Within DFT (PBEsol), Ga4Al2As3P3 (P1) is found to have a mean electron mass of 0.18 m_e. Within r2SCAN meta-GGA, Nb_Ti in geikielite (MgTiO3) (12.5% Nb-doped) is found to have a net spin moment of the cell of 0.999 μB and a largest spin moment on one atom of 0.137 μB. Within DFT (PBEsol), a neutral Al vacancy (next to 3 As and 1 P) in Al3PAs2 (P3m1) (24-atom cell, from the pure elements) (remark: doubtful) is found to have a defect formation energy of 3.90 eV. Pd4Si3Ge (R3) was studied in PW91 (remark: doubtful: it includes the strain energy of another functional's geometry), where its energy of mixing from PdSi and PdGe in the P213 structure equals 5.938 meV/atom. Sb_S in a sheet of Nb2CS2 (7.14% Sb-doped) was studied in DFT (PBEsol), where its height between the outermost atoms equals 6.167 Å, its mean distance from the doped site to its 3 nearest neighbours equals 2.902 Å and its change in area per atom equals -0.115 %. the rock-salt SrTe (110) surface (11.9 Å thick) was studied in HSE06+D3(BJ), where its calculated smallest direct gap equals 2.167 eV. Experiment gives bulk SrTe (Fm-3m) a smallest direct gap of 3.6 eV (optical spectroscopy). The (001) surface of beta-Sn (I41/amd) (11.1 Å film) was studied in r2SCAN meta-GGA, where its mean distance to the nearest neighbour equals 2.966 Å, its distance between the film's outermost nuclei equals 9.190 Å and its shortest distance between two atoms equals 2.940 Å. Within DFT (PBE), the (11-20) surface of InGaZnO4 (R3m) (5.0 Å film) is found to have an electron affinity of 4.79 eV. Within BLYP, the β-CuCl (10-10) surface (13.2 Å thick) is found to have an ionization energy of 5.21 eV. Within DFT (PBEsol), a thin film exposing the (110) face of InP (~8 Å thick, outermost In replaced by Y) is found to have an ionization energy of 4.46 eV. An isolated sheet of rhombohedral CrBr3 (2L) was studied in rev-vdW-DF2, where its hole mass (harmonic mean over directions) equals 2.556 m_e and its largest spin moment on one atom equals 2.905 μB. Within r2SCAN meta-GGA, the PdAuCuSn2 (11-20) surface (No. 156) (6.7 Å thick) is found to have a density of states within about 0.2 eV of the Fermi level of 0.428 states/eV per atom.